Calculated properties

When GaSrP [P4/nmm] is calculated with r2SCAN, the density is 3.83 g/cm³, the energy above competing phases is 150 meV/atom, the cohesive energy is 3.48 eV/atom and the states at Fermi level is 0.16 per eV per atom.
We ran r²SCAN+rVV10 on MnGe2I6 [P-31m] and found that its density is 5.09 g/cm³, its energy above competing phases is 0 meV/atom and its cohesive energy is 2.73 eV/atom.
When RuTcV2 [Fm-3m] is calculated with r2SCAN, the computed band gap is 0.00 eV.
We ran the study of a defect (r²SCAN+rVV10, against HSE06's band edges) on Mn_Ti in Ti3Pb2O8 [C2/m] and found that its defect's formation energy in mid-gap, under the growth that favours it is -0.34 eV and its defect's formation energy in mid-gap on its cheapest site, under the growth that favours it is -0.34 eV.
We ran r²SCAN+rVV10 on thortveitite-type Cd2As2O7 [C2/m] and found that its volume is 13.6 Å³ per atom. In the lab, it shows a volume of 13.55 Å³/atom (293 K, diffraction).
We ran r²SCAN+rVV10 on HgAg2GeTe3S [Cm] and found that its density is 6.47 g/cm³, its energy above competing phases is 35 meV/atom and its cohesive energy is 2.82 eV/atom.
We ran r2SCAN on Ti4N [Cmmm] and found that its formation energy is -0.85 eV per atom.
When MgCd3Se4 [P-43m] is calculated with HSE06+D3, the formation energy is -0.87 eV per atom.
We ran HSE06 on Zr7HfN8 [Fm-3m] and found that its computed band gap is 0.00 eV.
When Zn4Te2SeS [I-42m] is calculated with HSE06+D3, the computed least direct gap is 2.02 eV and the density is 5.44 g/cm³.
We ran r2SCAN on AcMg4Ga2 [Cmmm] and found that its shear modulus is 34 GPa and its Young's modulus is 84 GPa.
When the (331) surface of Sc2PdAg [Fm-3m] is calculated with r2SCAN, the surface energy is 1.31 J/m².
We ran DD-r²SCANH with spin-orbit coupling on BaSiO3 [P21/c] and found that its excess of the least direct gap over the band gap by DD-r2SCANH is 0.00 eV.
We ran r2SCAN on CaZnGe [P63/mmc] and found that its density is 4.57 g/cm³, its energy above competing phases is -71 meV/atom, its cohesive energy is 3.10 eV/atom and its states at Fermi level is 0.09 per eV per atom.
We ran r2SCAN on YbO [Fm-3m] and found that its bulk modulus is 132 GPa. In experiments on YbO (Fm-3m), the bulk modulus is 130 GPa (give or take 10, by x-ray diffraction under pressure).
We ran r²SCAN+rVV10 on the AuTlBr3 (150) surface [Cmc21] and found that its surface energy is 0.27 J/m².